Relaxed structures from a DFT study of As on O's site in SrBi2Ta2O9 (Cmc21)

They can include metastable forms and reference structures, such as a clean host or a free molecule. Learned potentials proposed many of the starting structures, and made any amorphous part.

A periodic cell (AsBi16O71Sr8Ta16, charge +4, atomic moments summing to 0.8 μB), relaxed in r2SCAN with forces of up to 0.17 eV/Å left:
112
Lattice="0 0 -11.1166 0 11.1055 -5.5583 12.5713 -2.7764 0" pbc="T T T"
O 10.467 8.377 -15.479
O 1.757 8.358 -15.374
O 6.306 8.393 -15.073
O 8.605 4.515 -14.18
O 3.973 7.19 -14.06
O 12.541 3.946 -14.03
Ta 10.471 4.175 -13.965
Ta 2.101 6.934 -13.972
Sr 0.027 9.672 -13.973
Bi 5.051 4.194 -13.568
Bi 7.509 6.931 -13.611
Bi 4.873 9.471 -13.583
O 10.407 2.704 -12.672
O 2.071 5.452 -12.723
O 10.407 8.241 -12.708
O 1.647 2.706 -12.589
O 10.826 5.496 -12.593
O 1.742 8.27 -12.595
O 6.256 2.729 -12.408
O 6.304 5.57 -12.353
O 6.29 8.344 -12.348
Bi 4.689 1.471 -11.562
O 3.943 3.751 -11.463
O 0.011 4.375 -11.268
O 12.561 7.165 -11.294
O 3.977 9.329 -11.263
Sr 0.001 1.365 -11.204
Ta 10.456 1.367 -11.201
Ta 2.088 4.149 -11.213
O 8.631 6.486 -11.19
Sr 0.02 6.915 -11.202
Ta 10.531 6.935 -11.204
Ta 2.133 9.706 -11.203
O 8.616 1.027 -10.935
Bi 7.402 -1.081 -10.78
Bi 7.668 4.579 -10.778
Bi 5.042 7.162 -10.771
O 2.132 0.046 -9.915
O 10.535 2.819 -9.882
O 2.158 5.605 -9.937
O 10.474 8.388 -9.933
O 10.945 0.016 -9.82
O 1.768 2.789 -9.817
O 10.929 5.589 -9.829
O 1.72 8.368 -9.826
O 5.825 -0.035 -9.737
O 6.371 8.402 -9.554
O 6.268 5.605 -9.515
O 8.666 -0.917 -8.566
O 8.661 4.521 -8.592
O 0.026 1.105 -8.468
As 5.919 1.465 -8.5
O 0.05 6.704 -8.493
O 3.992 7.304 -8.504
Ta 10.569 -1.423 -8.446
Ta 2.118 1.385 -8.428
O 4.006 1.662 -8.397
Sr 0.047 4.183 -8.438
Ta 10.53 4.22 -8.44
Ta 2.092 6.968 -8.437
Sr 0.026 9.737 -8.403
Bi 8.67 1.249 -8.221
Bi 7.555 6.841 -7.952
Bi 4.953 9.455 -8.021
Bi 4.815 4.383 -7.784
O 2.155 5.453 -7.183
O 2.118 -0.097 -7.144
O 10.917 -0.057 -7.069
O 5.86 0.252 -7.135
O 10.529 2.749 -7.117
O 10.895 5.527 -7.051
O 10.421 8.256 -7.149
O 1.752 2.715 -7.028
O 6.053 2.782 -6.954
O 1.714 8.263 -7.038
O 6.312 8.315 -6.769
O 6.22 5.602 -6.722
O 8.697 1.003 -5.963
O 3.954 9.376 -5.866
O 3.985 4.009 -5.735
O 0.019 4.381 -5.728
O 8.615 6.519 -5.745
O 12.565 7.15 -5.689
Sr 0.039 1.368 -5.628
Ta 10.561 1.374 -5.605
Ta 2.081 4.175 -5.64
Sr 0.004 6.947 -5.618
Ta 10.482 6.911 -5.644
Ta 2.094 9.693 -5.643
Bi 5.008 1.625 -5.344
Bi 7.626 -1.237 -5.152
Bi 5.028 7.136 -5.206
Bi 7.637 4.419 -5.141
O 2.024 5.622 -4.37
O 10.882 0.03 -4.27
O 2.097 0.059 -4.347
O 1.818 2.807 -4.256
O 10.467 2.798 -4.33
O 10.848 5.571 -4.274
O 6.322 0.187 -4.221
O 6.29 2.866 -4.023
O 6.307 5.688 -3.986
O 8.598 -1.046 -3.143
O 12.54 -1.6 -2.932
Ta 10.46 -1.394 -2.865
Ta 2.063 1.395 -2.853
Sr -0.001 4.178 -2.816
Bi 7.45 1.366 -2.646
O 3.954 1.661 -2.611
O 2.025 -0.077 -1.574
O 10.753 -0.046 -1.482
O 6.215 0.028 -1.397

A periodic cell (AsBi36O161Sr18Ta36, charge -1), relaxed in r2SCAN:
252
Lattice="12.5713 8.3291 0 12.5713 -8.3291 0 0 0 -16.6749" pbc="T T T"
Bi 7.61 -1.276 -16.404
Bi 7.56 4.349 -16.36
Bi 17.614 -1.237 -16.328
Bi 5.085 1.529 -16.333
Bi 20.064 1.555 -16.344
Bi 17.603 4.364 -16.313
O 10.454 -2.7 -15.516
O 14.68 -2.703 -15.523
O 1.977 0.074 -15.528
O 22.936 0.072 -15.515
O 10.414 2.841 -15.515
O 14.651 2.851 -15.522
O 10.783 -5.506 -15.404
O 14.26 -5.504 -15.385
O 10.88 0.056 -15.413
O 14.266 0.054 -15.41
O 10.799 5.598 -15.418
O 14.246 5.605 -15.409
O 6.384 -2.74 -15.157
O 18.894 -2.629 -15.159
O 6.407 0.041 -15.23
O 6.376 2.912 -15.183
O 18.847 0.112 -15.142
O 18.805 2.859 -15.126
O 12.439 -7.196 -14.166
O 12.568 -1.621 -14.092
O 8.637 -0.977 -14.113
O 16.516 -1.001 -14.112
O 21.094 1.735 -14.069
O 12.529 3.94 -14.099
O 16.501 4.524 -14.133
O 8.592 4.562 -14.077
Ta 14.391 -6.944 -14.03
Sr 12.506 -4.117 -14.016
Ta 10.474 -1.36 -14.015
Ta 14.673 -1.374 -14.02
Sr 12.569 1.411 -13.993
Ta 22.933 1.405 -14.008
Ta 10.433 4.169 -14.011
Ta 14.661 4.186 -14.022
Sr 12.5 6.906 -14.005
As 4.274 1.363 -13.7
Bi 7.508 -4.308 -13.562
Bi 7.55 1.181 -13.562
Bi 17.583 1.232 -13.562
Bi 17.638 -4.343 -13.521
Bi 5.065 -1.487 -13.531
Bi 20.129 -1.534 -13.54
O 14.653 2.701 -12.752
O 14.668 -2.857 -12.748
O 10.45 -2.847 -12.747
O 1.758 -0.089 -12.721
O 23.026 -0.07 -12.736
O 10.429 2.697 -12.733
O 10.844 -5.608 -12.632
O 14.135 -5.591 -12.632
O 14.262 -0.051 -12.627
O 10.882 -0.046 -12.62
O 10.831 5.501 -12.615
O 14.231 5.491 -12.623
O 18.866 -0.05 -12.364
O 6.344 -2.878 -12.295
O 18.874 -2.783 -12.272
O 6.398 -0.166 -12.297
O 18.799 2.718 -12.34
O 6.475 2.835 -12.224
O 3.915 -1.632 -11.479
O 16.513 1.034 -11.353
O 16.491 -4.561 -11.344
O 8.611 -4.548 -11.331
Ta 14.641 -4.185 -11.252
O 12.54 -3.896 -11.284
O 21.156 -1.691 -11.343
O 8.634 0.975 -11.311
O 12.56 1.646 -11.294
Ta 14.631 6.941 -11.26
Sr 12.519 -6.979 -11.175
Ta 10.452 -4.166 -11.232
Sr 12.569 -1.389 -11.211
Ta 23.011 -1.397 -11.219
Ta 10.465 1.38 -11.224
Ta 14.67 1.384 -11.241
Sr 12.543 4.17 -11.195
O 12.502 7.12 -11.198
Bi 17.638 -1.221 -10.788
Bi 5.085 1.594 -10.775
Bi 20.106 1.57 -10.79
Bi 7.548 4.345 -10.796
Bi 17.637 4.316 -10.792
Bi 7.594 -1.251 -10.74
O 10.411 -2.68 -9.965
O 14.679 -2.709 -9.967
O 2.098 0.077 -9.97
O 22.991 0.101 -9.965
O 14.687 2.856 -9.962
O 14.248 -5.506 -9.855
O 14.271 0.055 -9.851
O 10.423 2.858 -9.946
O 14.305 5.609 -9.856
O 10.858 -5.486 -9.838
O 10.88 0.057 -9.832
O 10.762 5.598 -9.82
O 6.284 -2.68 -9.559
O 18.881 0.097 -9.581
O 18.836 2.881 -9.594
O 18.825 -2.695 -9.539
O 6.312 0.066 -9.544
O 6.359 2.894 -9.514
O 3.945 1.772 -8.569
O 21.177 1.793 -8.557
O 12.553 -7.19 -8.53
Ta 10.453 -6.923 -8.454
Ta 14.674 -6.927 -8.471
O 12.574 -1.641 -8.537
Ta 14.675 -1.378 -8.468
O 8.637 -0.986 -8.47
O 16.52 -1.002 -8.543
O 12.568 3.946 -8.542
Ta 14.682 4.186 -8.463
O 16.525 4.549 -8.528
Sr 12.572 -4.157 -8.437
Ta 10.48 -1.369 -8.448
Sr 12.578 1.415 -8.435
Ta 10.44 4.176 -8.432
O 8.605 4.544 -8.373
Sr 12.562 6.936 -8.444
Bi 7.535 -4.344 -7.982
Bi 17.623 -4.329 -8.001
Bi 5.042 -1.554 -8.002
Bi 20.121 -1.588 -7.982
Bi 7.55 1.218 -8.003
Bi 17.59 1.186 -7.988
O 10.477 -2.861 -7.19
O 14.684 -2.849 -7.182
O 2.11 -0.071 -7.189
O 23.006 -0.081 -7.192
O 10.487 2.679 -7.177
O 14.677 2.703 -7.188
O 10.87 -5.608 -7.063
O 14.266 -5.605 -7.074
O 10.908 -0.056 -7.053
O 14.262 -0.052 -7.074
O 10.9 5.5 -7.051
O 14.266 5.508 -7.067
O 6.299 -2.853 -6.785
O 18.827 -2.861 -6.772
O 6.269 -0.074 -6.788
O 18.865 -0.101 -6.787
O 6.301 2.686 -6.781
O 18.832 2.683 -6.803
O 16.52 -4.557 -5.777
O 8.617 -4.537 -5.794
O 3.944 -1.765 -5.76
O 21.192 -1.779 -5.787
O 8.637 0.985 -5.759
O 16.519 0.999 -5.803
Sr 12.574 -6.944 -5.66
Ta 10.468 -4.173 -5.685
Ta 14.679 -4.181 -5.685
O 12.574 -3.93 -5.744
Sr 12.589 -1.408 -5.659
Ta 10.479 1.367 -5.675
Ta 14.669 1.378 -5.686
O 12.588 1.636 -5.735
Sr 12.577 4.154 -5.658
Ta 10.468 6.925 -5.686
Ta 14.667 6.933 -5.684
O 12.565 7.202 -5.749
Bi 7.549 -1.204 -5.235
Bi 17.594 -1.224 -5.21
Bi 5.033 1.556 -5.237
Bi 20.086 1.564 -5.212
Bi 7.535 4.333 -5.227
Bi 17.58 4.363 -5.211
O 10.467 -2.702 -4.408
O 14.702 -2.701 -4.405
O 2.101 0.082 -4.405
O 23.015 0.078 -4.409
O 10.461 2.85 -4.405
O 14.694 2.856 -4.409
O 10.862 -5.498 -4.295
O 14.274 -5.499 -4.285
O 10.907 0.052 -4.286
O 14.283 0.052 -4.287
O 10.873 5.61 -4.29
O 14.257 5.613 -4.291
O 6.293 -2.671 -4.015
O 18.825 -2.707 -4.013
O 6.273 0.087 -4.029
O 18.85 0.096 -4.018
O 6.296 2.857 -4.036
O 18.823 2.876 -4.021
O 12.557 -7.165 -2.972
O 12.585 -1.646 -2.985
O 8.643 -1.008 -3.035
O 16.522 -1.005 -2.983
O 3.952 1.753 -2.995
O 21.173 1.771 -3.013
O 12.572 3.932 -2.975
O 8.616 4.556 -3.009
O 16.514 4.555 -3.028
Ta 10.453 -6.922 -2.918
Ta 14.678 -6.926 -2.902
Sr 12.568 -4.163 -2.881
Ta 10.485 -1.371 -2.908
Ta 14.671 -1.376 -2.902
Sr 12.581 1.411 -2.884
Ta 10.462 4.186 -2.907
Ta 14.669 4.185 -2.905
Sr 12.562 6.961 -2.881
Bi 5.06 -1.522 -2.468
Bi 7.588 1.227 -2.459
Bi 7.518 -4.337 -2.439
Bi 17.637 -4.35 -2.448
Bi 20.11 -1.552 -2.431
Bi 17.572 1.212 -2.426
O 14.67 -2.857 -1.618
O 10.471 -2.836 -1.621
O 2.077 -0.077 -1.627
O 23.034 -0.048 -1.627
O 10.464 2.713 -1.627
O 14.681 2.703 -1.636
O 10.842 -5.586 -1.524
O 14.263 -5.607 -1.503
O 10.9 -0.052 -1.52
O 14.259 -0.054 -1.51
O 10.851 5.507 -1.521
O 14.271 5.506 -1.504
O 6.281 -2.86 -1.251
O 6.363 -0.142 -1.305
O 6.41 2.75 -1.283
O 18.821 -2.838 -1.232
O 18.867 -0.07 -1.229
O 18.817 2.694 -1.236
O 8.594 -4.507 -0.252
O 21.169 -1.713 -0.312
O 8.644 0.986 -0.295
Sr 12.513 -6.952 -0.156
O 16.519 -4.56 -0.209
O 12.556 -3.95 -0.164
O 3.944 -1.703 -0.17
O 16.512 1.032 -0.244
O 12.564 1.646 -0.201
O 12.519 7.172 -0.196
Ta 10.444 -4.172 -0.128
Ta 14.685 -4.179 -0.128
Sr 12.571 -1.413 -0.102
Ta 23.021 -1.387 -0.128
Ta 10.479 1.378 -0.133
Ta 14.665 1.381 -0.125
Sr 12.546 4.168 -0.103
Ta 14.666 6.933 -0.121

A periodic cell (AsBi36O161Sr18Ta36, charge +1), relaxed in r2SCAN:
252
Lattice="12.5713 8.3291 0 12.5713 -8.3291 0 0 0 -16.6749" pbc="T T T"
Bi 5.048 1.225 -16.609
Bi 7.641 -1.321 -16.37
Bi 17.57 -1.217 -16.284
Bi 20.064 1.532 -16.349
Bi 17.626 4.32 -16.301
Bi 7.617 4.541 -16.333
O 10.447 -2.715 -15.498
O 14.693 -2.715 -15.519
O 1.916 0.056 -15.528
O 22.957 0.067 -15.508
O 10.45 2.846 -15.524
O 14.677 2.836 -15.512
O 10.815 -5.531 -15.394
O 14.277 -5.505 -15.395
O 10.909 0.049 -15.409
O 14.272 0.038 -15.406
O 10.875 5.591 -15.398
O 14.257 5.592 -15.418
O 6.352 -0.037 -15.271
O 6.408 -2.783 -15.128
O 18.827 -2.711 -15.084
O 18.856 0.076 -15.119
O 18.811 2.829 -15.122
O 5.668 2.404 -14.787
O 12.482 -7.211 -14.08
Ta 14.387 -6.92 -14.056
O 12.576 -1.637 -14.082
O 16.525 -1.026 -14.123
O 8.647 -0.949 -14.147
O 21.09 1.709 -14.059
O 12.568 3.933 -14.075
O 16.53 4.506 -14.144
O 8.62 4.562 -14.116
Sr 12.503 -4.118 -14.009
Ta 10.489 -1.359 -14.011
Ta 14.671 -1.38 -14.012
Sr 12.586 1.41 -13.993
Ta 22.92 1.403 -14.002
Ta 10.469 4.171 -14.013
Ta 14.686 4.177 -14.02
Sr 12.551 6.899 -13.986
As 4.371 1.383 -13.728
Bi 7.518 -4.322 -13.547
Bi 5.1 -1.514 -13.546
Bi 20.13 -1.507 -13.488
Bi 7.586 1.174 -13.506
Bi 17.595 1.236 -13.532
Bi 17.544 -4.199 -13.312
O 14.703 -2.862 -12.742
O 10.44 -2.839 -12.732
O 23.012 -0.073 -12.742
O 2.091 -0.019 -12.746
O 10.46 2.693 -12.75
O 14.678 2.708 -12.735
O 10.83 -5.603 -12.63
O 14.18 -5.582 -12.628
O 14.278 -0.053 -12.622
O 10.894 -0.05 -12.621
O 10.856 5.496 -12.612
O 14.295 5.519 -12.638
O 6.373 -2.879 -12.283
O 6.435 -0.184 -12.317
O 18.876 -0.048 -12.33
O 18.805 2.714 -12.333
O 18.868 -2.767 -12.235
O 6.437 2.848 -12.2
O 3.973 -1.696 -11.391
O 8.641 1.021 -11.406
O 8.606 -4.543 -11.299
O 16.5 -4.497 -11.255
O 12.55 -3.896 -11.297
O 21.192 -1.698 -11.346
O 16.528 1.028 -11.331
O 12.566 1.638 -11.293
O 12.578 7.186 -11.333
Sr 12.53 -6.955 -11.172
Ta 10.442 -4.167 -11.222
Ta 14.611 -4.175 -11.223
Ta 2.121 -1.383 -11.25
Sr 12.564 -1.38 -11.194
Ta 10.489 1.391 -11.228
Ta 14.685 1.38 -11.23
Sr 12.587 4.168 -11.217
Ta 10.477 6.93 -11.229
Bi 20.106 1.571 -10.76
Bi 17.629 4.337 -10.779
Bi 7.598 -1.272 -10.727
Bi 17.619 -1.205 -10.718
Bi 5.097 1.594 -10.726
Bi 7.571 4.333 -10.725
O 10.424 -2.686 -9.95
O 14.645 -2.693 -9.957
O 2.106 0.082 -9.961
O 23.054 0.087 -9.961
O 10.43 2.871 -9.962
O 14.693 2.86 -9.959
O 14.302 5.621 -9.861
O 10.872 -5.488 -9.838
O 14.249 -5.502 -9.841
O 10.842 0.062 -9.832
O 14.278 0.06 -9.84
O 10.861 5.614 -9.838
O 18.834 2.876 -9.566
O 6.306 -2.686 -9.546
O 18.838 -2.688 -9.516
O 6.335 0.076 -9.549
O 18.885 0.102 -9.543
O 6.373 2.893 -9.475
O 3.954 1.775 -8.561
O 21.19 1.776 -8.559
O 12.57 -7.178 -8.509
Ta 14.68 -6.927 -8.454
O 12.568 -1.623 -8.524
O 16.52 -1.014 -8.537
O 12.581 3.934 -8.539
Ta 14.688 4.189 -8.46
O 8.64 4.576 -8.451
O 16.53 4.567 -8.535
Ta 10.466 -6.928 -8.448
Sr 12.564 -4.154 -8.411
Ta 10.475 -1.373 -8.433
Ta 14.668 -1.377 -8.449
O 8.628 -1.001 -8.443
Sr 12.58 1.406 -8.43
Ta 10.48 4.181 -8.44
Sr 12.585 6.956 -8.434
Bi 7.544 -4.345 -7.987
Bi 17.621 -4.322 -7.972
Bi 5.039 -1.558 -7.989
Bi 20.133 -1.576 -7.957
Bi 7.567 1.211 -7.972
Bi 17.598 1.206 -7.968
O 10.479 -2.857 -7.168
O 14.676 -2.851 -7.17
O 2.123 -0.07 -7.177
O 23.017 -0.079 -7.18
O 10.479 2.692 -7.183
O 14.698 2.709 -7.181
O 10.867 -5.607 -7.06
O 14.277 -5.602 -7.062
O 10.906 -0.048 -7.052
O 14.269 -0.047 -7.064
O 10.91 5.504 -7.057
O 14.271 5.51 -7.067
O 6.307 -2.86 -6.785
O 18.842 -2.866 -6.758
O 6.272 -0.075 -6.768
O 18.868 -0.093 -6.763
O 6.305 2.681 -6.75
O 18.837 2.692 -6.787
O 8.615 -4.556 -5.776
O 16.525 -4.553 -5.758
O 3.957 -1.768 -5.765
O 21.203 -1.792 -5.775
O 8.64 0.99 -5.75
O 16.526 1 -5.775
Sr 12.57 -6.948 -5.654
Ta 10.464 -4.185 -5.669
Ta 14.683 -4.186 -5.67
O 12.571 -3.942 -5.722
Sr 12.582 -1.414 -5.654
Ta 10.49 1.371 -5.673
Ta 14.677 1.379 -5.682
O 12.59 1.642 -5.738
Sr 12.585 4.157 -5.651
Ta 10.477 6.919 -5.68
Ta 14.68 6.929 -5.675
O 12.574 7.196 -5.735
Bi 7.569 -1.211 -5.241
Bi 17.603 -1.231 -5.216
Bi 5.059 1.555 -5.217
Bi 20.106 1.561 -5.204
Bi 7.542 4.313 -5.202
Bi 17.601 4.324 -5.238
O 10.448 -2.712 -4.391
O 14.696 -2.704 -4.399
O 2.11 0.074 -4.388
O 23.009 0.063 -4.395
O 10.478 2.848 -4.401
O 14.703 2.853 -4.397
O 10.856 -5.515 -4.285
O 14.277 -5.514 -4.273
O 10.899 0.049 -4.286
O 14.276 0.051 -4.287
O 10.88 5.596 -4.286
O 14.276 5.605 -4.287
O 6.316 -2.701 -4.03
O 18.858 -2.678 -4.016
O 6.294 0.068 -4.019
O 18.877 0.061 -3.985
O 6.317 2.838 -3.988
O 18.823 2.856 -4.014
O 12.573 -1.647 -2.982
O 8.643 -0.979 -3.007
O 16.523 -1.008 -2.982
O 21.165 1.773 -3.011
O 8.617 4.529 -3.004
O 16.53 4.566 -3.016
O 12.534 -7.201 -2.94
Ta 14.668 -6.933 -2.889
Sr 12.554 -4.165 -2.884
Ta 10.49 -1.375 -2.899
Ta 14.672 -1.369 -2.911
Sr 12.58 1.407 -2.88
Ta 23.016 1.388 -2.905
O 3.948 1.74 -2.903
O 12.593 3.935 -2.948
Ta 10.463 4.177 -2.902
Ta 14.681 4.173 -2.9
Sr 12.573 6.936 -2.889
Bi 5.061 -1.613 -2.522
Bi 20.076 -1.551 -2.494
Bi 7.609 1.193 -2.473
Bi 7.533 -4.369 -2.434
Bi 17.605 -4.401 -2.368
Bi 17.576 1.182 -2.417
O 10.457 -2.843 -1.606
O 14.648 -2.85 -1.621
O 2.065 -0.077 -1.607
O 22.93 -0.077 -1.604
O 10.469 2.695 -1.627
O 14.72 2.7 -1.621
O 10.834 -5.601 -1.515
O 14.225 -5.609 -1.505
O 10.909 -0.056 -1.514
O 14.264 -0.056 -1.513
O 10.841 5.493 -1.512
O 14.298 5.51 -1.497
O 6.342 -0.149 -1.298
O 6.288 -2.877 -1.249
O 18.869 -2.88 -1.24
O 18.871 -0.098 -1.217
O 6.303 2.593 -1.192
O 18.821 2.674 -1.219
O 16.497 -4.574 -0.302
O 8.655 0.946 -0.263
Sr 12.515 -6.955 -0.163
O 8.598 -4.542 -0.228
O 12.549 -3.955 -0.156
O 16.52 0.973 -0.221
O 12.588 1.637 -0.198
O 12.485 7.162 -0.216
Ta 10.447 -4.183 -0.12
Ta 14.68 -4.168 -0.149
O 21.181 -1.907 -0.136
O 3.969 -1.635 -0.128
Sr 12.576 -1.415 -0.107
Ta 10.481 1.368 -0.126
Ta 14.665 1.37 -0.12
Sr 12.571 4.149 -0.106
Ta 10.5 6.93 -0.113
Ta 14.693 6.92 -0.117

A periodic cell (AsBi36O161Sr18Ta36, charge +3), relaxed in r2SCAN with forces of up to 0.12 eV/Å left:
252
Lattice="12.5713 8.3291 0 12.5713 -8.3291 0 0 0 -16.6749" pbc="T T T"
Bi 7.561 -1.292 -16.384
Bi 17.528 -1.086 -16.383
Bi 20.059 1.541 -16.401
Bi 17.613 4.313 -16.333
Bi 7.456 4.47 -16.219
O 10.448 -2.723 -15.51
O 14.734 -2.706 -15.499
O 2.265 0.086 -15.501
O 23.042 0.07 -15.488
O 10.465 2.847 -15.51
O 14.668 2.846 -15.513
O 10.849 -5.543 -15.389
O 14.461 -5.521 -15.377
O 10.86 0.049 -15.42
O 14.139 0.07 -15.45
O 10.907 5.601 -15.41
O 14.321 5.611 -15.407
O 6.038 2.684 -15.252
O 6.251 0.008 -15.239
O 18.831 0.148 -15.17
O 6.335 -2.737 -15.124
O 18.85 2.865 -15.135
O 18.754 -2.598 -15.018
O 16.407 -0.834 -14.24
O 8.638 4.62 -14.151
O 12.672 -7.218 -14.085
O 12.543 -1.644 -14.134
Ta 14.549 -1.285 -14.067
O 8.607 -1.053 -14.128
O 12.584 3.966 -14.075
O 16.551 4.501 -14.126
Ta 14.517 -6.975 -14.026
Sr 12.582 -4.144 -14.025
Ta 10.482 -1.381 -14.028
Ta 22.929 1.41 -14.011
Sr 12.524 1.459 -14.011
O 21.122 1.694 -14.009
Ta 10.471 4.186 -14.022
Ta 14.695 4.176 -14.017
Sr 12.565 6.879 -14.001
As 4.875 2.589 -13.889
Bi 7.522 -4.33 -13.559
Bi 5.042 -1.614 -13.568
Bi 17.617 1.24 -13.565
Bi 7.685 1.004 -13.548
Bi 20.24 -1.491 -13.449
Bi 17.188 -3.162 -13.279
O 14.646 -2.782 -12.75
O 10.452 2.711 -12.752
O 10.482 -2.849 -12.74
O 23.088 -0.065 -12.749
O 2.28 -0.045 -12.743
O 14.675 2.715 -12.725
O 10.901 -5.621 -12.644
O 14.391 -5.605 -12.642
O 10.874 -0.051 -12.649
O 14.202 -0.01 -12.639
O 6.106 2.419 -12.596
O 10.874 5.508 -12.622
O 14.321 5.523 -12.635
O 6.347 -0.238 -12.404
O 18.865 -0.088 -12.363
O 6.299 -2.922 -12.343
O 19.053 -2.864 -12.263
O 18.848 2.696 -12.323
O 12.594 -3.949 -11.351
O 8.623 0.981 -11.435
O 12.627 7.21 -11.356
O 8.642 -4.554 -11.323
O 16.535 -4.336 -11.336
O 3.998 -1.785 -11.32
O 21.245 -1.702 -11.324
O 16.507 0.981 -11.305
O 12.536 1.648 -11.288
Sr 12.585 -6.93 -11.174
Ta 10.481 -4.178 -11.241
Ta 14.653 -4.15 -11.212
Ta 2.16 -1.4 -11.232
Sr 12.554 -1.395 -11.197
Ta 10.483 1.393 -11.233
Ta 14.672 1.384 -11.23
Sr 12.603 4.168 -11.23
Ta 10.545 6.948 -11.228
Bi 7.543 -1.273 -10.76
Bi 20.135 1.601 -10.769
Bi 17.611 4.311 -10.768
Bi 17.609 -1.127 -10.623
Bi 5.005 1.523 -10.635
Bi 7.644 4.392 -10.645
O 10.491 -2.703 -9.964
O 2.15 0.09 -9.969
O 23.106 0.097 -9.959
O 10.399 2.869 -9.971
O 14.683 2.862 -9.961
O 14.317 -5.484 -9.851
O 14.631 -2.676 -9.949
O 10.92 5.624 -9.853
O 10.908 -5.489 -9.846
O 10.834 0.058 -9.848
O 14.251 0.063 -9.849
O 14.297 5.618 -9.845
O 6.299 -2.697 -9.564
O 6.286 0.076 -9.582
O 6.317 2.887 -9.625
O 18.869 2.885 -9.55
O 18.895 -2.654 -9.498
O 18.904 0.15 -9.513
O 16.519 -0.983 -8.569
O 3.983 1.767 -8.574
O 21.219 1.788 -8.556
O 8.657 4.614 -8.555
O 12.625 -7.16 -8.525
Ta 10.486 -6.911 -8.451
O 12.573 -1.601 -8.51
O 8.614 -1.029 -8.516
O 12.564 3.924 -8.544
Ta 14.692 4.188 -8.454
O 16.538 4.537 -8.518
Ta 14.681 -6.928 -8.44
Sr 12.589 -4.139 -8.414
Ta 10.467 -1.374 -8.447
Ta 14.652 -1.356 -8.447
Sr 12.572 1.399 -8.433
Ta 10.52 4.188 -8.449
Sr 12.6 6.97 -8.424
Bi 7.574 -4.323 -7.988
Bi 17.638 -4.296 -7.971
Bi 5.027 -1.579 -7.98
Bi 7.591 1.189 -7.962
Bi 20.159 -1.518 -7.931
Bi 17.614 1.268 -7.937
O 10.479 -2.852 -7.179
O 14.692 -2.831 -7.177
O 2.157 -0.071 -7.181
O 23.056 -0.061 -7.185
O 10.457 2.714 -7.188
O 14.674 2.713 -7.18
O 10.906 -5.597 -7.067
O 14.315 -5.592 -7.066
O 10.871 -0.041 -7.071
O 14.28 -0.03 -7.063
O 10.895 5.514 -7.065
O 14.27 5.509 -7.07
O 6.316 -2.864 -6.787
O 18.863 -2.839 -6.759
O 6.28 -0.088 -6.791
O 18.877 -0.064 -6.755
O 6.335 2.691 -6.819
O 18.869 2.712 -6.77
O 8.639 -4.554 -5.781
O 16.557 -4.511 -5.798
O 3.963 -1.787 -5.78
O 21.219 -1.745 -5.774
O 8.626 1.012 -5.804
O 16.534 1.044 -5.766
O 12.594 7.207 -5.755
Ta 10.486 -4.179 -5.673
Ta 14.705 -4.161 -5.674
O 12.597 -3.925 -5.734
Ta 2.118 -1.395 -5.672
Sr 12.575 -1.395 -5.657
Ta 10.484 1.386 -5.678
Ta 14.681 1.39 -5.676
O 12.567 1.64 -5.742
Sr 12.586 4.162 -5.653
Ta 10.502 6.94 -5.675
Sr 12.596 -6.931 -5.643
Bi 7.566 -1.233 -5.234
Bi 17.62 -1.218 -5.207
Bi 5.088 1.568 -5.24
Bi 20.143 1.564 -5.194
Bi 17.621 4.317 -5.247
Bi 7.587 4.353 -5.211
O 10.46 -2.705 -4.4
O 14.716 -2.693 -4.394
O 2.133 0.076 -4.391
O 23.041 0.081 -4.391
O 10.457 2.865 -4.401
O 14.692 2.869 -4.4
O 10.881 -5.5 -4.285
O 14.316 -5.498 -4.287
O 10.855 0.059 -4.293
O 14.279 0.065 -4.294
O 10.904 5.616 -4.294
O 14.274 5.615 -4.287
O 6.325 -2.712 -4.034
O 18.887 -2.653 -4.017
O 6.313 0.091 -4.044
O 18.885 0.093 -3.993
O 18.843 2.849 -4.001
O 6.357 2.863 -4.047
O 12.572 -7.173 -2.952
O 12.573 -1.617 -3
O 8.628 -1.025 -3
O 16.53 -0.982 -2.98
O 21.199 1.787 -2.997
O 12.583 3.937 -2.953
O 8.638 4.595 -3.023
O 16.533 4.576 -2.996
Ta 10.48 -6.926 -2.899
Ta 14.701 -6.914 -2.896
Sr 12.59 -4.149 -2.887
Ta 10.485 -1.375 -2.907
Ta 14.679 -1.353 -2.908
Sr 12.561 1.41 -2.892
O 3.982 1.756 -2.938
Ta 10.481 4.196 -2.899
Ta 14.674 4.193 -2.907
Sr 12.589 6.968 -2.873
Bi 5.019 -1.646 -2.507
Bi 20.118 -1.575 -2.45
Bi 7.627 1.205 -2.53
Bi 17.606 1.231 -2.493
Bi 7.566 -4.343 -2.443
Bi 17.619 -4.341 -2.441
O 10.522 -2.839 -1.599
O 14.632 -2.815 -1.608
O 23.01 -0.057 -1.59
O 2.106 -0.049 -1.603
O 10.43 2.727 -1.627
O 14.711 2.722 -1.626
O 10.881 -5.591 -1.511
O 14.27 -5.589 -1.512
O 10.879 -0.036 -1.529
O 14.253 -0.032 -1.527
O 10.886 5.534 -1.512
O 14.289 5.522 -1.509
O 6.33 -0.111 -1.308
O 6.315 2.607 -1.316
O 6.311 -2.865 -1.242
O 18.853 -2.855 -1.235
O 18.885 -0.034 -1.237
O 18.836 2.701 -1.234
O 16.542 -4.51 -0.371
O 3.985 -1.736 -0.268
O 8.625 0.973 -0.257
Sr 12.569 -6.935 -0.163
O 8.626 -4.522 -0.248
Sr 12.546 -1.422 -0.161
O 16.486 0.985 -0.2
Ta 14.633 1.403 -0.15
O 12.561 1.673 -0.234
Ta 10.472 -4.186 -0.123
Ta 14.723 -4.158 -0.138
O 12.597 -3.981 -0.1
O 21.199 -1.856 -0.122
Ta 2.136 -1.401 -0.125
Ta 10.453 1.381 -0.136
Sr 12.58 4.176 -0.103
Ta 10.476 6.925 -0.106
O 12.594 7.209 -0.14
Bi 5.092 1.283 -0.049
